DFT results

Formula, Symmetry, Method, Remark, net magnetization [μB/atom], experiment
SnSi2Se4S2, "Ibam, orthorhombic", r²SCAN, -, 0.00, -
ZrAl, "Pbam, orthorhombic", r²SCAN, -, 0.00, -
In2WN4, R-3, r²SCAN, -, 0.00, -
Cu2CdZrO4, "P2/c, monoclinic", r²SCAN, -, 0.00, -
AgMo3O10, P2/c, HSE, -, 0.07, -
TiCo2Ni, "P4/mmm, tetragonal", r²SCAN, -, 0.45, -
Ti2NbRh2Au2, "I4/mmm, tetragonal", r²SCAN, the magnetic order is undecided, 0.00, -
ScNb2Al3, "Cmmm, orthorhombic", r²SCAN, -, 0.00, -
Ga4AsP3, "P-43m, cubic", r²SCAN+rVV10, -, 0.00, -
Mg9MnO10, Cmmm, r²SCAN+U, -, 0.00, -
CaBi2O6, "I4/m, tetragonal", r²SCAN, -, 0.00, -
CuAl2PN4, "I-4, tetragonal", r²SCAN, -, 0.00, -
CuReO4, "I-4, tetragonal", r²SCAN+U+rVV10, -, 0.00, -
Na4Sn3GeP4, "R3m, rhombohedral", r²SCAN+rVV10, -, 0.00, -
CuNb2O6, "C2/c, monoclinic", HSE, -, 0.00, -
SiPN3, "Cc, monoclinic", r²SCAN, -, 0.00, -
Ba9Pd6O2, "R3, rhombohedral", r²SCAN, -, 0.00, -
La3SmNi4, "Pm, monoclinic", r²SCAN, 4f moments left out, 0.00, -
Na3Cu4O8, "P-1, triclinic", r²SCAN, -, 0.07, -
Pb6BiCuTi16O40, P1, r²SCANh, -, 0.00, -
MgInAlAs2Te, Cc, r²SCAN+rVV10, -, 0.00, -
Ca7PbTe8F48, R3m, r²SCAN0, -, 0.00, -
NiCuGeAs, R-3m, r²SCAN+rVV10, -, 0.00, -
orthorhombic GdNiO3, -, r²SCAN, the magnetic order is undecided, 1.60, "saturation moment per atom = 1.5 μB (powder, in a saturating field, 2 K, magnetization to 14 T)"